First-principles data

With r2SCAN0, we obtain for ordered Sc₂Sn₀.₂₅Si₁.₇₅O₇ (P1, #1) (no spin) a computed electronic band gap of 7.4 eV.
Calculations on In₂O₉Sr₃U (P2₁/c, #14) with HSE06 hybrid DFT yield a computed electronic band gap of 3.3 eV.
With HSE06 hybrid DFT, we obtain for AlCaN₃Si (P2₁, #4) a computed electronic band gap of 4.8 eV. When AlCaN3Si (orthorhombic, Cmc21) is measured, the band gap is 4.91 eV.
With r2SCANh, we obtain for ordered MgSn₀.₅Ge₀.₅P₂ (I4̄, #82) a computed electronic band gap of 2.4 eV.
Calculations on GeMgO₆Te (P3̄1c, #163) with DD-r2SCANH with spin-orbit coupling yield a computed electronic band gap of 6.5 eV.
With DD-RSH-CAM with spin-orbit coupling, we obtain for CdCu₂O₄ (I4₁/a, #88) a computed electronic band gap of 2.5 eV.
Calculations on O₆Sc₂Te (P4₂/mnm, #136) with HSE06 hybrid DFT yield a computed electronic band gap of 4.3 eV.
With HSE06 hybrid DFT, we obtain for Bi₈Br₄OsS₁₆Sb₃ (C2/m, #12) a computed electronic band gap of 0.5 eV.
With r2SCANh, we obtain for N₂Sr₃ (Ia3̄, #206) a computed electronic band gap of 1.2 eV.
With r2SCAN+rVV10, we obtain for TiAuAl (P63/mmc) a computed electronic band gap of 0.0 eV.
Calculations on Al₂C₃Nb₅ (R3̄m, #166) with r2SCAN meta-GGA yield a computed electronic band gap of 0.0 eV.
Calculations on HgMnCl4 (P2/m) with HSE06 hybrid DFT yield a computed electronic band gap of 3.1 eV.
With r2SCAN+U+rVV10, we obtain for KCo(C₂H₈N₂)(CO₃)₂·H₂O (P2/c, #13) a computed electronic band gap of 3.9 eV.
With G0W0 with spin-orbit coupling, we obtain for α-GaN a computed electronic band gap of 3.5 eV. Measurements on it find a band gap of 3.4 eV (wurtzite, at Γ).
Calculations on ZrBi2 (Pnnm) with r2SCAN+rVV10 yield a computed electronic band gap of 0.0 eV.
With r2SCAN meta-GGA, we obtain for In₅La₃O₁₂ (Ia3̄d, #230) a computed electronic band gap of 2.7 eV.
With HSE06 hybrid DFT, we obtain for Ca₂Na₃S₆Sb (C2/m, #12) a computed electronic band gap of 1.9 eV.
Calculations on h-GaTe with HSE06 hybrid DFT yield a computed electronic band gap of 0.9 eV. In the lab, GaTe (P63/mmc) shows a smallest direct gap of 1.45 eV (film, optical transmission).
Calculations on InN₄₈Ta₂₄Y₇ (Cm, #8) with r2SCANh yield a computed electronic band gap of 1.5 eV.
With DD-r2SCANH with spin-orbit coupling, we obtain for BiNbO₄ (Pbcn, #60) a computed electronic band gap of 3.6 eV. When BiNbO4 (phase not stated) is measured, the band gap is 3.5 eV.
Calculations on Ba₇O₁₆V (Cm, #8) with PBE0 yield a computed electronic band gap of 3.9 eV.
With HSE06 hybrid DFT, we obtain for Na4TeO5 (P-1) a computed electronic band gap of 4.0 eV.
With HSE06 hybrid DFT, we obtain for SrSbO3 (P21/c) a computed electronic band gap of 2.0 eV.
With r2SCAN meta-GGA, we obtain for petzite Ag₃AuTe₂ a computed electronic band gap of 0.3 eV. Experiment gives it a band gap of 0.58 eV (cubic petzite, powder, 300 K, UV-Vis-NIR diffuse reflectance).